Simulation summary

Compound  Symmetry  System  Theory  V/N [Å³ per atom]  observed
Ti4CoAg3  #123  -  r2SCAN+rVV10  16.0  -
VWSe3Te  #12  -  r2SCAN+rVV10  22.5  -
ε-Ti2N  P42/mnm  -  r2SCAN  12.3  volume 12.37 Å³/atom (diffraction)
rutile-type RuO2  -  -2% biaxial strain parallel to (001)  optB88-vdW  10.5  unstrained RuO2 (P42/mnm): volume 10.46 Å³/atom (diffraction)